In₆BP₄As₃ (R3m, no. 160); PET-OMat-S (machine-learned potential); Hill shear modulus: 27.75 GPa; Hill Young's modulus E_H: 71.76 GPa; C11: 92.08 GPa; C12: 42.35 GPa; C13: 32.56 GPa; C33: 123.3 GPa
In₂GaAsPSb (Cm, no. 8), +2.25% shear, axes [100] and [010]; HSE06; calculated E_g^dir: 0.452 eV; elastic strain energy: 1.143 meV atom⁻¹; shear stress component: 0.591 GPa
LiIn₂SbTe₂ (I4̄m2, no. 119); r2SCAN; m_h* (harmonic average over directions): 0.233 m_0
titanium monoselenide (TiSe) (P6₃/mmc, no. 194), uniaxial strain ∥ [0001]: -1%; PET-OMAD-S (machine-learned potential); cell volume per atom: 16.4 Å³ per atom; vs measured: unstrained TiSe (P63/mmc): volume 17.06 Å³/atom (diffraction)
ordered TiTa₀.₅Nb₁.₅ (Cmmm, no. 65), lattice parameters set to Ti₂TaMo₃ values; r2SCAN; mean nearest-neighbour (NN) spacing: 2.723 Å; average Nb-site bond length (8 nearest neighbors): 2.752 Å
MnFe₂ZnN (P4/mmm, no. 123); PBEsol; electronic DOS in a window of about ±0.2 eV centered on the Fermi energy: 0.800 states/eV per atom; spin polarisation of the electronic states near the Fermi level: -11.41 %; Hill shear modulus: 118.8 GPa; Hill Young's modulus E_H: 303.7 GPa; C11: 404.9 GPa; C12: 124.4 GPa
MnSc₂O (R3m, no. 160); r2SCAN; net spin moment: 0.59 Bohr magnetons per atom
Ti₃Ni₂PdGe₃ (Amm2, no. 38); r2SCAN-L; electronic DOS in a window of about ±0.4 eV centered on the Fermi energy: 0.684 states/eV per atom; mixing enthalpy with respect to P6̄2m TiPdGe and P6̄2m TiNiGe: 4.128 meV atom⁻¹
RuAl₂ (Fddd, no. 70); PBEsol; Hill shear modulus: 109.8 GPa; Hill Young's modulus E_H: 273.8 GPa; relative total energy (I4/mmm phase taken as zero): -28.21 meV atom⁻¹; Poisson's ratio (Hill): 0.246; polycrystalline P-wave velocity: 7.221 km/s; v_t (polycrystal): 4.189 km/s
MoN2 (P-6m2), -3% biaxial strain in the (0001) plane; PBEsol; elastic strain energy: 37.47 meV atom⁻¹; mean in-plane stress (negative in compression): -22.17 GPa
ZrPt₂Ge₃ (Pm, no. 6); PET-OMat-S (machine-learned potential) (remark: doubtful: it relaxed to a cell whose proportions differ from the given one's by over 8%); bulk modulus: 105 GPa
BaZrSb₂O₈ (P3̄m1, no. 164); r2SCAN; effective mass of electrons: 0.49 m_0
AgSn2 (I4/mcm); r2SCAN; electronic DOS in a window of about ±0.4 eV centered on the Fermi energy: 0.392 states/eV per atom
SrCaNBr (R3̄m, no. 166); PET-MAD-S 1.6+D3(BJ) (machine-learned potential); enthalpy of formation: -1.72 eV atom⁻¹
Hf₂NbTiN₂ (Amm2, no. 38); r2SCAN+D3(BJ); enthalpy of formation: -1.33 eV atom⁻¹
Ga4N2AsSb (Pmm2); HSE06; electronic DOS in a window of about ±0.2 eV centered on the Fermi energy: 0.157 states/eV per atom
Ti₂FeIr₂PdAl₂ (P4̄m2, no. 115), +2% isotropic strain within the (001) plane; MN15-L; electronic DOS in a window of about ±0.2 eV centered on the Fermi energy: 0.561 states/eV per atom; spin polarisation of the electronic states near the Fermi level: -14.48 %; largest single-site spin moment (m_max): 2.473 μ_B
calcium trisulfide (CaS₃) (Aea2, no. 41), ε_biax = -2.25% in the (001) plane, all other strains zero; PET-OMAD-S (machine-learned potential); elastic strain energy: 6.789 meV atom⁻¹; mean in-plane stress (negative in compression): -2.407 GPa
Rb₂SeCl₆ (Fm3̄m, no. 225); LDA; calculated E_g^dir: 2.637 eV
MoPd (Pmma); r2SCAN; bulk modulus: 248 GPa
HgMn₃STe₃ (C2, no. 5); HSE06; largest single-site spin moment (m_max): 4.384 μ_B
SrPbP (P4/nmm, no. 129), P = 3 GPa; PET-MAD-S 1.6 (machine-learned potential); cell volume per atom: 28.3 Å³ per atom
ordered In₀.₅Ga₀.₅Se (P3m1, no. 156), +1.5% shear, axes [112̄0] and [0001]; HSE06+D3; mean nearest-neighbour (NN) spacing: 2.552 Å; shortest In–X distance (X in the first shell): 2.606 Å; longest In–neighbour distance in the first coordination sphere: 2.622 Å
Fe₃PtPd₂ (Cmmm, no. 65); MACE-MPA-0 (machine-learned potential); lowest optical phonon frequency at Γ (imaginary shown as negative): 96.50 cm^-1
D022 NbAl3 (I4/mmm); MS2; electronic DOS in a window of about ±0.4 eV centered on the Fermi energy: 0.169 states/eV per atom
BeAgAuGeS₄ (I4̄, no. 82); HSE06; calculated band gap: 1.47 eV
Re3S2SeTe3 (Cm), at 6 GPa; r2SCAN+D3(BJ); unit-cell parameter a: 12.71 Å; b: 3.201 Å; lattice parameter c: 10.11 Å; mass density: 10.18 g/cc; mean nearest-neighbour (NN) spacing: 2.453 Å; average Re-site bond length (6 nearest neighbors): 2.556 Å
GeSi₁₀C (P3m1, no. 156), ε_biax = -3% in the (0001) plane, all other strains zero; r2SCAN; elastic strain energy: 27.34 meV atom⁻¹; mean in-plane stress (negative in compression): -8.271 GPa
Ti₈LiPtCu₂ (C2/m, no. 12); r2SCAN+SOC; enthalpy of formation: -0.20 eV atom⁻¹
CsRb2KF4 (Imm2); HSE06; enthalpy of formation: -2.64 eV atom⁻¹
MnPt₂ (Immm, no. 71); r2SCAN (remark: not the ground state); cell volume per atom: 15.1 Å³ per atom
SbSe (P-3m1), on the lattice of SbS; r2SCAN+D3(BJ) (remark: without LO-TO splitting); highest-frequency Γ mode without LO–TO splitting: 219 cm^-1